Computed values

Ge2N2O (space group #36), (001)-plane biaxial strain: +1.6%; PET-OMat-S (machine-learned potential); cell volume per atom 14.7 Å3/atom; vs measured: unstrained Ge2N2O (Cmc21): volume = 13.68 Å³/atom (diffraction)
Lu2C3N6 (space group R-3c); hybrid DFT (HSE06); cell volume per atom 15.4 Å3/atom; vs measured: volume = 15.13 Å³/atom (293 K, diffraction)
TaPt2Cu (space group #139); TM; cell volume per atom 14.6 Å3/atom
TaNbO2I4 (space group #8); r2SCAN+D3(BJ); cell volume per atom 27.1 Å3/atom
BaScMg2In2 (space group #164); LAK; cell volume per atom 30.0 Å3/atom
Nb (space group Im-3m), -1% biaxial strain in the (001) plane; GFN1-xTB (tight binding); cell volume per atom 18.9 Å3/atom; vs measured: unstrained Nb (Im-3m): volume = 17.98 Å³/atom (diffraction)
RaMg2SeS2 (space group #71); PET-MAD-S 1.6 (machine-learned potential); cell volume per atom 25.2 Å3/atom
VS2 (space group #136); DFT (r2SCAN); cell volume per atom 17.3 Å3/atom
Ta2NiIrPt2Zn2 (space group #21), (001)-plane biaxial strain: +1.6%; hybrid DFT (HSE06); cell volume per atom 14.9 Å3/atom
AlBP2 (space group P-4m2), at 8 GPa; TPSSh; cell volume per atom 14.9 Å3/atom
GaSb, (110)-plane biaxial strain: -3%; DFT (r2SCAN); cell volume per atom 27.6 Å3/atom
ZnBiCl (space group Cmcm); r2SCAN+D3(BJ); cell volume per atom 28.0 Å3/atom
In4Ge2TeS (space group #82); hybrid DFT (HSE06); cell volume per atom 30.3 Å3/atom
W8NbMo (space group #2), (001)-plane biaxial strain: -3%; DFT (PBEsol); cell volume per atom 15.3 Å3/atom
Cs6OS2 (space group #164); PBEsol+D3(BJ); cell volume per atom 33.0 Å3/atom
ZrOHI (space group R-3m), at 2 GPa; PET-OMAD-S+D3(BJ) (machine-learned potential); cell volume per atom 14.4 Å3/atom
Mg3Sc2Au2Zn (space group #115); DFT (r2SCAN); cell volume per atom 18.6 Å3/atom
TaNb2Mo2Rh (space group #107), at a pressure of 4 GPa; hybrid DFT (HSE06); cell volume per atom 16.0 Å3/atom
HfRuPdGa (space group #119); DFT (r2SCAN); cell volume per atom 15.6 Å3/atom
BeAg2TiS4 (space group I-42m), -3% uniaxial strain along [100]; hybrid DFT (HSE06); cell volume per atom 20.2 Å3/atom
ZrTiSi (space group #189); rev-vdW-DF2; cell volume per atom 17.5 Å3/atom
Pb2GaNbO6 (space group #87); DFT (r2SCAN); cell volume per atom 12.5 Å3/atom
Nb8AsP7 (space group #35), (010)-plane biaxial strain: -0.8%; HSE12s; cell volume per atom 15.6 Å3/atom
Al4AsSb3 (space group #38); DFT (PBEsol); cell volume per atom 27.7 Å3/atom
Ba2Ag2SeTeF2 (space group #99), (100)-plane biaxial strain: +1.5%; hybrid DFT (HSE06); cell volume per atom 24.4 Å3/atom
Al5InSbAs5 (space group #8); hybrid DFT (HSE06); cell volume per atom 25.5 Å3/atom
Nb9Fe2Ru (space group C2/m); r2SCAN+SOC; cell volume per atom 16.2 Å3/atom
double perovskite NaLa2TaO6; PET-MAD-S 1.6 (machine-learned potential); cell volume per atom 13.8 Å3/atom
Al3BP4 (space group #25); GFN1-xTB (tight binding); cell volume per atom 19.0 Å3/atom
Ag8CuNi (space group Cmmm); DFT (PBEsol); cell volume per atom 15.5 Å3/atom
CaHOF (space group R3m), -0.8% biaxial strain in the (0001) plane; r2SCAN+D4; cell volume per atom 13.4 Å3/atom
NiPtCu8 (space group #10); DFT (r2SCAN); cell volume per atom 11.8 Å3/atom